Calculated properties

Experimentally, Si0.5Ge0.5 (diamond-type random alloy, Fd-3m) has a highest zone-centre phonon of 490 cm⁻¹ (film, 300 K, Raman scattering). ordered Si₀.₅Ge₀.₅ [Pmma, no. 51] was studied in r²SCAN (remark: without LO-TO splitting), where its top zone-centre optical mode equals 487 cm-1.
Within HSE, FeCo₂Ga [Fm3̄m, no. 225] (uniaxial strain ∥ [111]: +1.5%) (remark: without LO-TO splitting) is found to have a top zone-centre optical mode of 254 cm-1.
Within MACE-MPA-0 (machine-learned potential), MgCu₂GeTe₄ [I4̄2m, no. 121] (remark: without LO-TO splitting) is found to have a top zone-centre optical mode of 230 cm-1.
Within GGA-PBEsol, In₃BN₃P [P3m1, no. 156] (remark: doubtful; without LO-TO splitting) is found to have a top zone-centre optical mode of 903 cm-1.
In₃GaP₃As [Pmm2, no. 25] was studied in r²SCAN (remark: without LO-TO splitting), where its top zone-centre optical mode equals 345 cm-1.
fluorite-type PtSn2 [Fm-3m] (-1.2% biaxial strain in the (110) plane) was studied in HSE (remark: without LO-TO splitting), where its top zone-centre optical mode equals 153 cm-1.
Within rVV10, Zr₃S₄Se₂ [C2/m, no. 12] (with the lattice vectors of Sn₃S₄Se₂) (remark: without LO-TO splitting) is found to have a top zone-centre optical mode of 299 cm-1.
NbMo4Pt2Cu [P-4m2] was studied in GGA-PBEsol (remark: without LO-TO splitting), where its top zone-centre optical mode equals 304 cm-1.
InAlPSb [R3m] was studied in SOGGA (remark: doubtful: differences from other cells or methods may come from unequal k-meshes, smearings or other settings; without LO-TO splitting), where its top zone-centre optical mode equals 423 cm-1.
Within GGA-PBEsol, KCl₂ [C2/m, no. 12] (remark: without LO-TO splitting) is found to have a top zone-centre optical mode of 375 cm-1.
BeZn2S3 [Imm2] (at 6 GPa) was studied in r²SCAN+D3(BJ)-ATM (remark: without LO-TO splitting), where its top zone-centre optical mode equals 594 cm-1.
Within HSE, ordered Ge₀.₅Si₃.₅C [R3m, no. 160] (remark: without LO-TO splitting) is found to have a top zone-centre optical mode of 773 cm-1.